Relaxed structures from a DFT study of Ag on Y's site in YF3 (Pnma)

They can include metastable forms and reference structures, such as a clean host or a free molecule. Learned potentials proposed many of the starting structures, and made any amorphous part.

A periodic cell (AgF72Y23, charge +2), relaxed in DD-RSH-CAM with forces of up to 0.12 eV/Å left:
96
Lattice="6.3732 -6.8609 4.3766 -6.3732 -6.8609 -4.3766 6.3732 0 -8.7532" pbc="T T T"
F 2.065 -6.334 -11.695
Y 2.388 -8.67 -10.602
F 1.101 -7.195 -9.366
F 3.023 -5.148 -9.108
Y 5.618 -8.52 -9.035
Y 5.619 -1.774 -9.035
F 3.352 -8.619 -8.327
F -1.002 -6.397 -8.323
F 5.37 -6.399 -8.235
Y 0.953 -5.147 -8.217
F 5.37 -3.895 -8.234
F 5.625 -13.189 -8.083
F 5.626 -10.827 -8.081
Ag 7.087 -12.009 -7.882
F 8.437 -10.822 -7.318
F 2.016 -10.726 -7.097
F 0.181 -8.504 -7.053
F 8.587 -6.411 -7.06
F 8.587 -3.883 -7.06
F 6.57 -8.583 -6.952
F 2.228 -6.431 -7.029
F 2.228 -3.864 -7.03
F 6.571 -1.71 -6.952
Y 3.766 -12.008 -6.911
Y 4.121 -5.147 -6.757
Y 2.329 -8.586 -6.272
Y 2.328 -1.71 -6.272
Y 8.76 -8.486 -6.225
F -0.15 -5.147 -6.236
F 6.26 -5.147 -6.159
F 4.209 -9.937 -6.12
F 4.281 -7.338 -6.05
F 4.281 -2.956 -6.05
F 4.209 -0.357 -6.119
F -2.227 -7.176 -6.006
F 5.985 -12.011 -5.869
F 7.474 -9.961 -4.99
F 0.968 -9.824 -4.921
F 0.982 -7.278 -4.939
F 7.394 -7.293 -4.913
F -3.199 -5.149 -4.859
F 0.982 -3.016 -4.939
F 7.394 -3.002 -4.914
F 3.002 -12.008 -4.836
F 3.048 -5.147 -4.786
Y 5.553 -8.587 -4.69
F 9.451 -5.147 -4.665
Y 5.553 -1.709 -4.689
Y -0.902 -8.549 -4.643
Y 0.718 -12.007 -4.077
F 3.344 -8.639 -4.071
Y 0.841 -5.147 -4.129
Y 7.104 -5.147 -4.088
F 3.344 -1.656 -4.071
F 9.726 -8.536 -3.95
F 5.372 -10.758 -3.946
F -1.136 -10.697 -3.88
F -2.988 -8.538 -3.839
F -1.081 -6.387 -3.778
F 5.294 -6.439 -3.849
F -1.082 -3.908 -3.778
F 5.294 -3.856 -3.849
F 2.143 -13.276 -2.817
F 2.143 -10.741 -2.816
F 2.143 -6.431 -2.793
F 2.143 -3.864 -2.792
Y 3.994 -12.007 -2.741
F 6.554 -8.651 -2.677
F 8.39 -6.43 -2.72
F 0.083 -8.498 -2.599
F 0.083 -1.796 -2.599
Y 3.992 -5.147 -2.448
Y -2.16 -5.147 -2.228
F -0.172 -12.008 -1.985
Y 2.293 -8.587 -2.021
Y 2.293 -1.708 -2.021
F -0.067 -5.147 -1.764
F 6.145 -5.147 -1.796
F 4.17 -7.393 -1.678
F 4.17 -2.901 -1.679
F 4.146 -9.979 -1.629
F -2.23 -7.27 -1.598
F -2.23 -3.025 -1.598
F -2.078 -9.893 -1.51
F 1.055 -9.713 -0.618
F 1.089 -7.24 -0.556
F 1.089 -3.054 -0.556
F 1.056 -0.581 -0.619
F 7.34 -7.332 -0.545
F 3.017 -5.147 -0.448
Y 5.47 -8.608 -0.267
Y 0.929 -5.147 0.291
F 3.386 -8.618 0.538
F 5.237 -6.459 0.497
Y 4.097 -5.147 1.948
F 4.294 -7.262 2.865
